Q: What does DFT-PBEsol give for the (110) LaPSe surface (Pnma) (10.3 Å slab)?
A: The conduction band minimum below the vacuum level is 3.36 eV.

Task: estimate the DFT-PBEsol result for a Si_Ge center in Ca2PtGe3 (P6/mmm) (1 in every 12 substituted).
Answer: density of states N(E) averaged over approximately E_F ± 0.4 eV 0.261 states/eV per atom

Task: estimate the PBEsol+SOC result for the (100) surface of Pu2Pd2In (P4/mbm) (3.7 Å film) (remark: not the ground state).
Answer: density of states N(E) averaged over approximately E_F ± 0.2 eV 3.302 states/eV per atom and maximum site-projected spin moment 5.022 Bohr magnetons

Q: What does DFT-PBEsol give for P substituting for Cu in 2H-YCuO2 (P63/mmc) (1 in 8)?
A: The total magnetic moment per cell is 2 Bohr magnetons and the maximum site-projected spin moment is 0.452 Bohr magnetons.

Q: What does DFT (r2SCAN) give for Pd4Ni2Pt3 (Fmm2) (remark: doubtful)?
A: The volume is 14.2 Å³/atom.

Q: What does DFT-PBEsol give for a neutral La-on-Al antisite in Ca2LaAlN (P4/mmm) (30-atom cell, from the pure elements)?
A: The E_f is 2.04 eV.

Q: What does vdW-DF3-opt1 give for a neutral Ga-on-In antisite (site 2 of 3) in In3GaAs4 (P3m1) (32-atom cell, from the pure elements) (remark: doubtful: it includes the strain energy of another functional's geometry)?
A: The E_f is -0.16 eV.

Q: What does DFT (r2SCAN) give for a Bi_Ti center (site 2 of 2) in HfTi2SiO8 (Cmm2) (1 in every 4 substituted) (remark: doubtful)?
A: The total magnetic moment per cell is 0.500 Bohr magnetons and the maximum site-projected spin moment is 0.082 Bohr magnetons.

Task: estimate the SOGGA result for a (100) film of Cs2MoOF5 (~10 Å slab cut parallel to the {110} planes of the cubic parent structure).
Answer: maximum site-projected spin moment 0.850 Bohr magnetons

Task: estimate the hybrid DFT (HSE06) result for Mg substituting for In in InGaAl2N4 (P-42c) (1 in 4).
Answer: energy of substitution 0.47 eV

Q: What does DFT-PBEsol give for a neutral Cu_i center in Cd3Zn5S5Se3 (Cm) (32-atom supercell, referenced to the pure elements)?
A: The E_f is 2.32 eV.

Task: estimate the DFT (r2SCAN) result for CdC2N2S2 (C2/c).
Answer: volume 19.0 Å³/atom

Task: estimate the DFT (r2SCAN) result for the (100) surface of Ti4InGa (C2/m) (13.5 Å film).
Answer: theoretical band gap E_g 0.00 eV

Q: What does DFT (r2SCAN) give for the (010) surface of Nb5Mo (Cmmm) (13.7 Å film)?
A: The theoretical band gap E_g is 0.00 eV.

Q: What does DFT (r2SCAN) give for the (11-20) SrAuAs surface (P-6m2) (6.7 Å slab)?
A: The average nearest-neighbor distance ⟨d_NN⟩ is 2.731 Å, the height difference between the highest and lowest nuclei in the film is 4.855 Å and the minimum interatomic distance is 2.511 Å.

Q: What does hybrid DFT (HSE06) give for the (110) ScTa4Fe5 surface (P4/mmm) (6.4 Å slab) (remark: doubtful: it includes the strain energy of another functional's geometry)?
A: The surface energy is 2.35 J m-2.

Task: estimate the DFT-PBEsol result for Zn2AlNO2 (Cmc2_1).
Answer: lowest zone-center optical phonon frequency (negative if imaginary) 111.6 cm^-1

In the lab, bulk TiSi2 (Fddd) shows a band gap of 0 eV (a metal, no gap).
Q: What does DFT-PBEsol give for the (11-20) hexagonal C40 titanium disilicide surface (6.2 Å slab)?
A: The theoretical band gap E_g is 0.00 eV.

Q: What does DFT (r2SCAN) give for a Ni_Co center in Y2RuCo (P4/mmm) (1 in every 8 substituted) (remark: doubtful: the cells may be in different spin or electronic states, so their differences needn't come from the stated change)?
A: The a is 4.798 Å, the length of lattice vector c is 3.385 Å, the mean dopant–neighbour distance over the 8 closest atoms is 2.949 Å and the relative change in volume per atom is 2.338 %.

Q: What does hybrid DFT (HSE06) give for MgB2S4 (I4/m)?
A: The average electron effective mass is 0.63 m₀.

Task: estimate the HSE03 result for the (110) In3Se4 surface (C2/m) (3.8 Å slab) (remark: doubtful: a missing or small moment may come from starting with too little spin, or none).
Answer: vacuum work function 4.97 eV

Q: What does PET-OMat-S (machine-learned potential) give for Sc3Rh2Ag (P4/mmm)?
A: The heat of formation is -0.77 eV atom⁻¹.

Task: estimate the DFT-PBEsol result for Y6MoO12 (R-3).
Answer: heat of formation -3.36 eV atom⁻¹

Task: estimate the HSEsol result for the (10-11) ordered Sn0.5Ge0.5 surface (P6_3/mmc) (10.9 Å layer with hydrogen surface passivation) (remark: doubtful: this k-mesh is coarse for a metal).
Answer: conduction band minimum below the vacuum level 3.65 eV